Within SCAN, the (001) surface of NaCl-type CdS (16.2 Å slab) is found to have an ionization potential of 5.2 eV. In the lab, CdS (P63mc) shows an ionisation energy of 7.26 eV (photoemission).
Within GFN1-xTB (tight binding), chlorine on the selenium site (next to 1 Mo and 2 W) in TaW$_2$MoSe$_8$ in Pmm2 (1-in-16 replacement) (remark: doubtful: the average over energy may be far from the value at the Fermi level itself, and can even change the other way) is found to have a near-Fermi-level density of states (DOS, window half-width ≈ 0.4 eV) of 0.226 states/eV per atom.
Within GGA-PBE, delta-Pd2Al3 in P-3m1 is found to have a near-Fermi-level density of states (DOS, window half-width ≈ 0.4 eV) of 0.246 states/eV per atom.
Within PW91, Si substituting for P in Li2PNO2 in Cmc21 (1 in 6) (remark: doubtful: it includes the strain energy of another functional's geometry) is found to have a substitutional energy of 1.1 eV.
The (100) surface of Ti$_4$CS in I$\bar{4}$m2 (6.7 Å slab) was studied in GGA-PBE, where its surface energy γ equals 1.1 J m⁻².
Within r2SCAN+D3(BJ)-ATM, Li$_4$ClF$_3$ in Pm$\bar{3}$m (remark: doubtful: the cell and its end members may not have kept one structure) is found to have a mixing energy relative to LiF and LiCl in the Fm$\bar{3}$m structure of 184.7 meV/atom.
An ultrathin sheet of γ-GaSe (1-layer-thick film) was studied in HSE06@PBE, where its electron affinity (EA) equals 3.5 eV. Measurements on GaSe (phase not stated) find an electron affinity of 3.35 eV.
Within r²SCAN, the (010) surface of NiSi$_2$P$_3$ in Imm2 (11.1 Å slab) (remark: doubtful: it includes the strain energy of another functional's geometry) is found to have a surface energy γ of 1.0 J m⁻².
Zirconium on the titanium site in TiAu$_2$ in I4/mmm (1-in-9 replacement) was studied in GGA-PBEsol, where its substitutional energy equals -0.3 eV.
Si$_4$Ge$_3$C in P$\bar{4}$3m was studied in GGA-PBE, where its formation enthalpy equals 0.2 eV/atom.
NiCu$_4$ in C2/m was studied in EAM (force field), where its G$_{VRH}$ equals 55.14 GPa, its Hill-averaged Young's modulus equals 147.1 GPa, its VRH Poisson's ratio equals 0.334, its aggregate compressional wave velocity V$_P$ equals 4.991 km s⁻¹, its polycrystalline shear wave velocity equals 2.494 km s⁻¹ and its Debye temperature from elastic constants equals 366.7 K.
Within MACE-MPA-0 (machine-learned potential), Ti$_6$BSi$_2$ in P$\bar{6}$2m is found to have a formation enthalpy of -0.7 eV/atom.
Within r2SCAN+D3(BJ), an ultrathin sheet of rhombohedral BiI$_3$ (1-layer-thick film) is found to have an energy of cleavage of 0.2 J m⁻².
Within PBEsol+D3(BJ)+SOC, an ultrathin sheet of 1T-SnSe$_2$ in P$\bar{3}$m1 (1-layer-thick film) is found to have an electron affinity (EA) of 5.3 eV. As measured, SnSe2 (P-3m1) has an electron affinity of 5.18 eV (n-type).
Within PET-OMat-S (machine-learned potential), ordered Pt$_5$InAs$_{0.5}$P$_{0.5}$ in Pmmm is found to have a G$_{VRH}$ of 57.02 GPa, a Hill-averaged Young's modulus of 155.6 GPa and a VRH Poisson's ratio of 0.364.
Within r2SCAN+rVV10, chlorine on the sulfur site (4-fold site) in PbSbS$_2$Br in C2/m (1-in-12 replacement) is found to have a substitutional energy of -0.2 eV.